PBEsol gives Mn3Bi (#63) a net magnetic moment μ of 1.0 μ_B/atom. LDA predicts that UMn2Ge2 (I4/mmm) has a net magnetic moment μ of 1.1 μ_B/atom. Experimentally, it has a net moment of 1.2 μB/atom (roughly, at a low temperature, by pulsed-field magnetisation, on a single crystal). r²SCAN gives hexagonal Laves phase PuOs2 (applied [1-100]–[11-20] shear of +0.75%) a net magnetic moment μ of 1.4 μ_B/atom. r²SCAN gives Cr4PdAlS8 (#216) (↑↑↓↓ spin order) a net magnetic moment μ of 0.0 μ_B/atom. LDA gives CuAu-I-type RhMn a net magnetic moment μ of 0.0 μ_B/atom. optB86b-vdW+SOC gives CoFe (#166) a net magnetic moment μ of 2.0 μ_B/atom. Measurements on CoFe (CsCl type (B2), Pm-3m) find a saturation moment per atom of 2.35 μB (atomically ordered). PBEsol predicts that LaCrSi (#129) has a net magnetic moment μ of 0.8 μ_B/atom. HSE06 gives Fe3SnSe2 (#194) a net magnetic moment μ of 1.4 μ_B/atom. LDA gives RuCoPbO6 (#149) a net magnetic moment μ of 0.0 μ_B/atom. r²SCAN gives CoIn (#221) a net magnetic moment μ of 0.4 μ_B/atom. rMS-RPBEl gives Ti5Rh4Co (#123) (remark: doubtful) a net magnetic moment μ of 0.1 μ_B/atom. r²SCAN predicts that Cs2MoBr5I (I4mm) (on the lattice of Rb2MoBr5I) has a net magnetic moment μ of 0.2 μ_B/atom.